At the r2SCAN+U level, CuMnO2 (C2/m) shows a B0 of 127 GPa. Experimentally, CuMnO2 (C2/m) has a bulk modulus of 116 GPa (monoclinic distorted delafossite, powder, synchrotron XRD in diamond anvil cell).
At the r2SCAN+U level, melilite-type Ca2CoSi2O7 shows a B0 of 97 GPa.
According to r2SCAN, intermetallic V3Mo2Ru (Cmmm, No. 65) has a B0 of 251 GPa.
According to r2SCAN, β-manganese monoboride has a B0 of 272 GPa.
At the r2SCAN level, intermetallic ErPdGa2 (Cmcm, No. 63) shows a B0 of 111 GPa.
According to r2SCAN, Ba2SiTe4 (P2_1/m, No. 11) has a B0 of 23 GPa.
According to PBEsol, A15 Cr3Ge has a B0 of 253 GPa.
According to r2SCAN, CuSeO3 (copper selenite) (P-1, No. 2) has a B0 of 25 GPa.
At the r2SCAN+rVV10 level, BeGeP2 (I-42d, No. 122) shows a B0 of 93 GPa.
According to r2SCAN+rVV10, CsLiCl2 (P4/nmm) has a B0 of 22 GPa.
At the r2SCAN level, lanarkite-type dilead molybdate shows a B0 of 35 GPa.
At the r2SCAN level, potassium magnesium hydride (K4Mg3H10) (I4/mmm, No. 139) shows a B0 of 30 GPa.
According to r2SCAN+rVV10, BaAl(BO3)F2 (BABF) (P6_3/m, No. 176) has a B0 of 85 GPa.
According to r2SCAN, intermetallic Cr2Re (Fd-3m, No. 227) has a B0 of 320 GPa.
According to r2SCAN, intermetallic Th2Ni2Pd (P4/mbm, No. 127) has a B0 of 116 GPa.
At the r2SCAN level, strontium zinc silicide (Sr2Zn3Si) (Fmmm, No. 69) shows a B0 of 45 GPa.